First-principles data

Within r2SCAN+rVV10 and r2SCAN, orthorhombic Cd3 S2 Se1 [Fdd2] is found to have a position of the strongest Raman peak of 247 1/cm, a percentage of the total Raman spectral area in the strongest line of 12, a Raman efficiency of the strongest peak of 32 ×10⁻⁹ per cm per sr, a Raman efficiency (total) of 270 ×10⁻⁹ per cm per sr and an isotropic average of the electronic dielectric tensor of 5.83.
Within DFT-r2SCAN, monoclinic Sr5Ga6O14 (strontium gallium oxide) [P21/c] is found to have a position of the strongest Raman peak of 684 1/cm, a percentage of the total Raman spectral area in the strongest line of 14, a Raman efficiency of the strongest peak of 27 ×10⁻⁹ per cm per sr, a Raman efficiency (total) of 190 ×10⁻⁹ per cm per sr and an isotropic average of the electronic dielectric tensor of 3.26.
Within r2SCAN+rVV10 and r2SCAN, orthorhombic Al1 In1 P2 Se8 [P222] is found to have a position of the strongest Raman peak of 228 1/cm, a percentage of the total Raman spectral area in the strongest line of 27, a Raman efficiency of the strongest peak of 1900 ×10⁻⁹ per cm per sr, a Raman efficiency (total) of 6900 ×10⁻⁹ per cm per sr and an isotropic average of the electronic dielectric tensor of 5.07.
Within DFT-r2SCAN, ZnH4C4O4 [C2] is found to have a position of the strongest Raman peak of 3051 1/cm, a percentage of the total Raman spectral area in the strongest line of 26, a Raman efficiency of the strongest peak of 80 ×10⁻⁹ per cm per sr, a Raman efficiency (total) of 310 ×10⁻⁹ per cm per sr and an isotropic average of the electronic dielectric tensor of 2.45.
orthorhombic Ba2ZnSb2 (barium zinc antimonide) [Ibam] was studied in r2SCAN+rVV10 and r2SCAN, where its position of the strongest Raman peak equals 130 1/cm, its percentage of the total Raman spectral area in the strongest line equals 35, its Raman efficiency of the strongest peak equals 3000 ×10⁻⁹ per cm per sr, its Raman efficiency (total) equals 8400 ×10⁻⁹ per cm per sr and its isotropic average of the electronic dielectric tensor equals 10.16.
tetragonal Cu4HfS4 (copper hafnium sulfide) [I-42m] was studied in DFT-r2SCAN, where its position of the strongest Raman peak equals 419 1/cm, its percentage of the total Raman spectral area in the strongest line equals 35, its Raman efficiency of the strongest peak equals 2800 ×10⁻⁹ per cm per sr, its Raman efficiency (total) equals 8200 ×10⁻⁹ per cm per sr and its isotropic average of the electronic dielectric tensor equals 7.66.
rhombohedral GaS (gallium sulfide) [R3m] was studied in r2SCAN+rVV10 and r2SCAN, where its position of the strongest Raman peak equals 189 1/cm, its percentage of the total Raman spectral area in the strongest line equals 59, its Raman efficiency of the strongest peak equals 1900 ×10⁻⁹ per cm per sr, its Raman efficiency (total) equals 3300 ×10⁻⁹ per cm per sr and its isotropic average of the electronic dielectric tensor equals 5.90. In the lab, GaS (beta, hexagonal layered, P63/mmc) shows an electronic permittivity of 6.54 (single crystal, in the basal plane, 300 K, refractive index dispersion from transmission and reflection).
orthorhombic P2 S6 Ti1 [Fdd2] was studied in DFT-r2SCAN, where its position of the strongest Raman peak equals 385 1/cm, its percentage of the total Raman spectral area in the strongest line equals 20, its Raman efficiency of the strongest peak equals 1300 ×10⁻⁹ per cm per sr, its Raman efficiency (total) equals 6500 ×10⁻⁹ per cm per sr and its isotropic average of the electronic dielectric tensor equals 5.53.
Within DFT-r2SCAN, cubic C3 O9 Rb2 Sr2 [I213] is found to have a position of the strongest Raman peak of 1083 1/cm, a percentage of the total Raman spectral area in the strongest line of 25, a Raman efficiency of the strongest peak of 31 ×10⁻⁹ per cm per sr, a Raman efficiency (total) of 120 ×10⁻⁹ per cm per sr and an isotropic average of the electronic dielectric tensor of 2.52.
Within DFT-r2SCAN, β-RuP4 is found to have a position of the strongest Raman peak of 218 1/cm, a percentage of the total Raman spectral area in the strongest line of 13, a Raman efficiency of the strongest peak of 1600 ×10⁻⁹ per cm per sr, a Raman efficiency (total) of 12000 ×10⁻⁹ per cm per sr and an isotropic average of the electronic dielectric tensor of 15.36.
cubic intermetallic LiPdIn2 [Fm-3m] was studied in DFT-r2SCAN, where its position of the strongest Raman peak equals 125 1/cm.
monoclinic Ca4Hf4O11 (calcium hafnium oxide) [Pm] was studied in DFT-r2SCAN, where its position of the strongest Raman peak equals 375 1/cm, its percentage of the total Raman spectral area in the strongest line equals 13, its Raman efficiency of the strongest peak equals 580 ×10⁻⁹ per cm per sr, its Raman efficiency (total) equals 4500 ×10⁻⁹ per cm per sr and its isotropic average of the electronic dielectric tensor equals 5.19.
Within DFT-r2SCAN, hexagonal Ba2 Ge5 O18 Si3 [P-6] is found to have a position of the strongest Raman peak of 535 1/cm, a percentage of the total Raman spectral area in the strongest line of 25, a Raman efficiency of the strongest peak of 47 ×10⁻⁹ per cm per sr, a Raman efficiency (total) of 180 ×10⁻⁹ per cm per sr and an isotropic average of the electronic dielectric tensor of 2.94.
Within DFT-r2SCAN, RbVO2(SO4) [P212121] is found to have a position of the strongest Raman peak of 209 1/cm, a percentage of the total Raman spectral area in the strongest line of 24, a Raman efficiency of the strongest peak of 1100 ×10⁻⁹ per cm per sr, a Raman efficiency (total) of 4400 ×10⁻⁹ per cm per sr and an isotropic average of the electronic dielectric tensor of 3.11.
Within DFT-r2SCAN, rhombohedral Br1 Cs1 O3 [R3m] is found to have a position of the strongest Raman peak of 802 1/cm, a percentage of the total Raman spectral area in the strongest line of 46, a Raman efficiency of the strongest peak of 230 ×10⁻⁹ per cm per sr, a Raman efficiency (total) of 510 ×10⁻⁹ per cm per sr and an isotropic average of the electronic dielectric tensor of 2.72.
Within r2SCAN+rVV10 and r2SCAN, hexagonal Mo1 S4 Se2 W2 [P-6m2] is found to have a position of the strongest Raman peak of 350 1/cm, a percentage of the total Raman spectral area in the strongest line of 39, a Raman efficiency of the strongest peak of 1600 ×10⁻⁹ per cm per sr, a Raman efficiency (total) of 4000 ×10⁻⁹ per cm per sr and an isotropic average of the electronic dielectric tensor of 10.89.
ScWN3 [R3c] was studied in DFT-r2SCAN, where its position of the strongest Raman peak equals 339 1/cm, its percentage of the total Raman spectral area in the strongest line equals 23, its Raman efficiency of the strongest peak equals 8400 ×10⁻⁹ per cm per sr, its Raman efficiency (total) equals 36000 ×10⁻⁹ per cm per sr and its isotropic average of the electronic dielectric tensor equals 11.28.
Within r2SCAN+rVV10 and r2SCAN, tetragonal SrGa2Te4 (strontium gallium telluride) [I422] is found to have a position of the strongest Raman peak of 141 1/cm, a percentage of the total Raman spectral area in the strongest line of 50, a Raman efficiency of the strongest peak of 25000 ×10⁻⁹ per cm per sr, a Raman efficiency (total) of 50000 ×10⁻⁹ per cm per sr and an isotropic average of the electronic dielectric tensor of 8.39.
Within DFT-r2SCAN, β-BeO is found to have a position of the strongest Raman peak of 520 1/cm, a percentage of the total Raman spectral area in the strongest line of 50, a Raman efficiency of the strongest peak of 11 ×10⁻⁹ per cm per sr, a Raman efficiency (total) of 21 ×10⁻⁹ per cm per sr and an isotropic average of the electronic dielectric tensor of 2.88. Experimentally, BeO (P63mc) has an electronic permittivity of 2.95 (square of refractive index).
orthorhombic Ba2MgAs2 (barium magnesium arsenide) [Cmc21] was studied in r2SCAN+rVV10 and r2SCAN, where its position of the strongest Raman peak equals 81 1/cm, its percentage of the total Raman spectral area in the strongest line equals 31, its Raman efficiency of the strongest peak equals 1200 ×10⁻⁹ per cm per sr, its Raman efficiency (total) equals 3800 ×10⁻⁹ per cm per sr and its isotropic average of the electronic dielectric tensor equals 8.02.
half-Heusler TiIrSb [F-43m] was studied in DFT-r2SCAN, where its position of the strongest Raman peak equals 229 1/cm, its percentage of the total Raman spectral area in the strongest line equals 94, its Raman efficiency of the strongest peak equals 5400 ×10⁻⁹ per cm per sr, its Raman efficiency (total) equals 5700 ×10⁻⁹ per cm per sr and its isotropic average of the electronic dielectric tensor equals 16.21.
orthorhombic Bi1 C4 N4 Rb1 S4 [P21212] was studied in DFT-r2SCAN, where its position of the strongest Raman peak equals 89 1/cm, its percentage of the total Raman spectral area in the strongest line equals 23, its Raman efficiency of the strongest peak equals 1300 ×10⁻⁹ per cm per sr, its Raman efficiency (total) equals 5400 ×10⁻⁹ per cm per sr and its isotropic average of the electronic dielectric tensor equals 3.97.
Within DFT-r2SCAN, orthorhombic Mg2CdS3 (magnesium cadmium sulfide) [Fdd2] is found to have a position of the strongest Raman peak of 83 1/cm, a percentage of the total Raman spectral area in the strongest line of 16, a Raman efficiency of the strongest peak of 30 ×10⁻⁹ per cm per sr, a Raman efficiency (total) of 190 ×10⁻⁹ per cm per sr and an isotropic average of the electronic dielectric tensor of 4.25.
cubic ordered Hg0.125Cd0.875Te [F-43m] was studied in r2SCAN+rVV10 and r2SCAN, where its position of the strongest Raman peak equals 146 1/cm, its percentage of the total Raman spectral area in the strongest line equals 30, its Raman efficiency of the strongest peak equals 220 ×10⁻⁹ per cm per sr, its Raman efficiency (total) equals 740 ×10⁻⁹ per cm per sr and its isotropic average of the electronic dielectric tensor equals 8.12.